compound	space group	system	experiment	functional	remark	result
GeSe	Pmn2_1	-	-	r2SCAN+rVV10	-	lowest optical phonon at the zone centre (negative if imaginary) 62.30 cm⁻¹
TaNb2Co6Cu3	Immm	-	-	LDA	doubtful: it includes the strain energy of another functional's geometry	energy of mixing from NbCo2Cu and TaCo2Cu in the Fm-3m structure 0.067 meV/atom
SnCl2	C2/m	+2.4% equibiaxial strain in (100), other strain components zero	-	rVV10	-	energy relative to the unstrained cell 5.504 meV/atom; mean in-plane stress, positive in tension 1.253 GPa
MgZrIrNi	F-43m	-	-	LDA	-	lowest optical phonon at the zone centre (negative if imaginary) 148.4 cm⁻¹
MgVPO2F8	Cm	-	-	HSE06+D3(BJ)	-	volume 13.7 Å³ per atom
ZrNi3B	Pm-3m	-	-	GAM	without LO-TO splitting	top optical phonon 702 cm⁻¹
GaAl5N5P	P3m1	-	-	HSE06	doubtful: it includes the strain energy of another functional's geometry	energy of formation -1.11 eV per atom
LiTaOsGe	F-43m	fixed LiTaOsSi cell	-	PBE0	-	theoretical band gap 1.85 eV
AgHg2AlTe4	I-42m	at 3 GPa	-	r2SCAN0	-	volume 30.7 Å³ per atom
SrCa2NAs	P4/mmm	-	-	PBEsol	-	lowest optical phonon at the zone centre (negative if imaginary) 21.07 cm⁻¹
L12 TaIr3	Pm-3m	-	volume = 14.70 Å³/atom (diffraction)	rev-vdW-DF2	-	volume 14.8 Å³ per atom
Mg2Cd4TeSSe4	C2/m	-	-	HSE06	-	volume 22.6 Å³ per atom